How well do first-principles methods describe Ca2CrO4Cl (Pbcm)?

### Volume
| source | value | notes |
|---|---|---|
| r2SCAN+U | 15.17 Å³/atom | calculated |
| lab | 15.31 Å³/atom | diffraction |